DFT results

SevenNet-l3i5 (machine-learned potential) gives cubic Li₂RhGa intermetallic (#216) (remark: without LO-TO splitting) a maximum zone-center phonon frequency (no LO-TO splitting) of 423 cm-1.
r2SCAN+rVV10 predicts that 2H-Te₂W (remark: without LO-TO splitting) has a maximum zone-center phonon frequency (no LO-TO splitting) of 246 cm-1.
r2SCAN+D3(BJ) predicts that hexagonal B₆N₅P (#187) (8 GPa) has a lattice constant a of 2.626 Å, a lattice constant c of 17.88 Å, a mass density of 2.579 g/cm3, a mean nearest-neighbour (NN) spacing of 1.516 Å, a shortest B–neighbor distance in the first coordination shell of 1.516 Å and a maximum first-shell bond length around boron of 1.516 Å.
HSE06@PBE gives a 2D sheet of GeS (at the lattice parameters of GeSe) a calculated energy gap of 2.15 eV.
PBE0 gives hexagonal scandium indium oxide (ScInO₃) (#194) a calculated energy gap of 4.28 eV.
Measurements on MgO2 (Pa-3) find an optical gap of 4.41 eV (nanostructure, UV-Vis absorption). HSE06@PBE gives rhombohedral magnesium oxide (MgO₂) (#166) a calculated energy gap of 4.48 eV.
DFT (PBE) gives cubic F₆GeKNa (#216) (biaxially strained by -1.5% in the (001) plane, cell otherwise fixed) a mean nearest-neighbour (NN) spacing of 1.997 Å, a shortest Na–neighbor distance in the first coordination shell of 2.254 Å and a maximum first-shell bond length around sodium of 2.311 Å.
EAM (force field) predicts that rhombohedral Pd₂Fe₃ intermetallic (#166) has a c44 of 43.59 GPa.